At the rigid-ion Morse (force field) level, rhombohedral manganese(II) oxide [R-3m] (ε_biax = -2.4% in the (0001) plane) shows an atomic volume of 10.6 Å^3/atom. In experiments on unstrained MnO (Fm-3m), the volume is 10.98 Å³/atom (diffraction).
According to r²SCAN+D3(BJ), monoclinic C6H2F4O2 [P21/c] (external pressure of 1.5 GPa) has an atomic volume of 9.6 Å^3/atom.
At the PET-OMat-S (machine-learned potential) level, monoclinic Co4Pt5Ni [P2/m] shows an atomic volume of 13.4 Å^3/atom.
At the PET-OMat-S (machine-learned potential) level, rhombohedral In3GaAsSb3 [R3m] (ε_biax = -0.8% in the (10-10) plane) shows an atomic volume of 32.9 Å^3/atom.
At the GGA-PBEsol level, tetragonal Ta5Ga3 [I4/mcm] (ε_biax = -0.8% in the (110) plane) shows an atomic volume of 16.3 Å^3/atom.
According to PET-MAD-S 1.6 (machine-learned potential), orthorhombic MgScNO [Pbcm] (external pressure of 6 GPa) has an atomic volume of 11.8 Å^3/atom.
At the PET-OMat-S (machine-learned potential) level, La2Cu2AlGa5 [Amm2] (+1.2% uniaxial strain along [001]) shows an atomic volume of 19.6 Å^3/atom.
According to MACE-MPA-0 (machine-learned potential), NaLaTi2O6 [P4/mmm] (-1.6% uniaxial strain along [110]) has an atomic volume of 11.9 Å^3/atom.
According to r²SCAN+rVV10, YOI [R-3m] has an atomic volume of 23.4 Å^3/atom.
At the PET-OMAD-S (machine-learned potential) level, rhombohedral Sn5S2SeTe2 [R-3m] shows an atomic volume of 26.9 Å^3/atom.
At the HSE06 level, RbMgCuTe2 [I-4m2] (+2% uniaxial strain along [110]) shows an atomic volume of 30.7 Å^3/atom.
According to r²SCAN, tetragonal Ba2ZrTiN4 [P4mm] has an atomic volume of 17.1 Å^3/atom.
According to r²SCAN, monoclinic Pd2CoSn4 [C2/m] has an atomic volume of 20.0 Å^3/atom.
According to rev-vdW-DF2, trigonal NbMoTe4 [P-3m1] has an atomic volume of 25.9 Å^3/atom.
At the GGA-PBEsol level, monoclinic Ta2V4FeIr [Pm] (uniaxial strain ∥ [010]: -0.5%) shows an atomic volume of 13.9 Å^3/atom.
At the SevenNet-l3i5 (machine-learned potential) level, rhombohedral Ga5N3P2 [R3m] (ε_biax = +1.5% in the (0001) plane) shows an atomic volume of 15.4 Å^3/atom.
At the PBEsol+D3 level, wurtzite indium antimonide shows an atomic volume of 33.7 Å^3/atom. Experimentally, InSb (F-43m) has a volume of 33.85 Å³/atom (diffraction).
At the GGA-PBEsol level, tetragonal CdMnSi [P4/nmm] shows an atomic volume of 15.3 Å^3/atom.
According to r²SCAN, ferroelectric orthorhombic hafnium oxide (uniaxial strain ∥ [001]: -2.25%) has an atomic volume of 11.0 Å^3/atom. Experimentally, unstrained HfO2 (P21/c) has a volume of 11.53 Å³/atom (diffraction).
At the LDA+U level, tetragonal Ba2Ag2ZnO2Se2 [I4/mmm] shows an atomic volume of 18.4 Å^3/atom.
At the LDA level, SnGe2SeTe2 [Cm] (+0.75% uniaxial strain along [010]) shows an atomic volume of 26.2 Å^3/atom.
According to GGA-PBEsol, cubic CmO2 [Fm-3m] has an atomic volume of 12.8 Å^3/atom.
According to PET-OMat-S (machine-learned potential), tetragonal NbCr4Mo5 [P4/mmm] has an atomic volume of 14.4 Å^3/atom.
At the SevenNet-0 (machine-learned potential) level, Rb2NaTa3S9 [P-3m1] shows an atomic volume of 22.7 Å^3/atom.